DFT results

cristobalite-type germanium oxide in P4<sub>1</sub>2<sub>1</sub>2, no. 92
functional: PBEsol+D3(BJ)
lowest optical phonon at the zone centre (negative if imaginary): 80.72 cm⁻¹

HfSnS<sub>4</sub> in P-3m1, no. 164
functional: DFT-HSE06
calculated smallest direct gap: 2.455 eV

FeCoNi in I4mm, no. 107, -2% (100) biaxial strain
functional: EAM (force field)
volume: 11.0 Å³ per atom

TiVO3 in R3c, on the lattice of TiAlO3
functional: DFT-r2SCAN
calculated band gap: 0.00 eV

CuCo<sub>2</sub>AlO<sub>4</sub> in C2/m, no. 12, +2% biaxial (001) strain at constant perpendicular cell length
functional: DFT-PBE
calculated band gap: 0.00 eV

CuRh2Se4 in Fd-3m, -0.5% biaxial strain in the (110) plane
functional: DFT-PBEsol
calculated band gap: 0.00 eV
observed: unstrained CuRh2Se4 (spinel, Fd-3m): band gap = 0 eV (a metal, no gap)

cubic perovskite lanthanum aluminum oxide, [110] axis strained uniaxially by -1.5%
functional: PBE+D4
energy relative to the unstrained cell: 2.883 meV/atom
uniaxial stress, positive in tension: -5.441 GPa

demicheleite-(Cl) (bismuth thiochloride), -0.5% (001) biaxial strain
functional: DFT (LDA)
hole mass (harmonic mean over directions): 0.609 m_e

InGa7Se7S in P3m1, +2.25% shear strain between [1-100] and [0001]
functional: r2SCAN+D3(BJ)
mean distance to the nearest neighbour: 2.457 Å
shortest distance from S to its first shell of neighbours: 2.384 Å
longest distance from S to its first shell of neighbours: 2.385 Å

Li<sub>3</sub>CuF<sub>6</sub> in R-3, no. 148
functional: LAK
net moment: 0.20 μB per atom

AlSb (aluminium antimonide) in R-3m, no. 166
functional: DFT-r2SCAN
remark: without LO-TO splitting
top optical phonon: 170 cm⁻¹
observed: AlSb (F-43m): highest zone-centre phonon = 319 cm⁻¹ (infrared reststrahlen reflectivity)

wurtzite copper monochloride
functional: DFT-r2SCAN
lattice constant a: 3.761 Å
lattice constant c: 6.279 Å
density: 4.273 g/cm³
mean distance to the nearest neighbour: 2.297 Å
observed: a = 3.91, c = 6.42 Å (high-temperature form, above 412 C); CuCl (nantokite, F-43m): density = 4.138 g/cm³ (298 K, X-ray density)

ordered PbSe<sub>0.4</sub>Te<sub>0.6</sub> in C2/m, no. 12, +1% biaxial (001) strain at constant perpendicular cell length
functional: DFT-r2SCAN
hole mass (harmonic mean over directions): 0.122 m_e

chalcopyrite cadmium silicon diarsenide in I-42d, no. 122
functional: HSE06@PBE
calculated band gap: 1.34 eV
observed: band gap = 1.55 eV (chalcopyrite, 298 K, direct)

SiAl<sub>2</sub> in P6<sub>2</sub>22, no. 180
functional: RPBE
density of states within about 0.2 eV of the Fermi level: 0.417 states/eV per atom

V<sub>6</sub>PtPd in P4/mmm, no. 123, -0.5% (001) biaxial strain
functional: DFT-PBE
density of states within about 0.2 eV of the Fermi level: 1.256 states/eV per atom
energy relative to the unstrained cell: 0.384 meV/atom
mean in-plane stress, positive in tension: -0.902 GPa

GeSb<sub>2</sub>S<sub>4</sub>, 2D sheet
functional: DFT (LDA)
remark: doubtful
electron affinity: 5.10 eV

PtZnAl in F-43m, no. 216
functional: DFT-PBEsol
energy of formation: -0.59 eV per atom

TiB in Pnma, +3.38% shear strain between [001] and [010]
functional: DFT-PBE
density of states within about 0.2 eV of the Fermi level: 0.498 states/eV per atom

SnSiC2 in P3m1
functional: HSE06@PBE
calculated band gap: 1.93 eV

CuSe (cupric selenide) in P4/nmm, no. 129, +1.6% (001) biaxial strain
functional: DFT (LDA)
density of states within about 0.2 eV of the Fermi level: 0.670 states/eV per atom
energy relative to the unstrained cell: 2.565 meV/atom
mean in-plane stress, positive in tension: 1.473 GPa

Hg4SSeTe2 in R3m
functional: DFT-PBEsol
volume: 30.8 Å³ per atom

6H-carborundum in P6<sub>3</sub>mc, no. 186, initial space group P63mc, form 2
functional: DFT-r2SCAN
remark: without LO-TO splitting
top optical phonon: 955 cm⁻¹
observed: SiC (3-layer polytype, F-43m): highest zone-centre phonon = 795 cm⁻¹ (Raman)

Fe<sub>7</sub>Co<sub>4</sub>Ni<sub>3</sub> in P4/mmm, no. 123, [001] axis strained uniaxially by -2.25%
functional: EAM (force field)
energy relative to the unstrained cell: 0.889 meV/atom
uniaxial stress, positive in tension: -1.099 GPa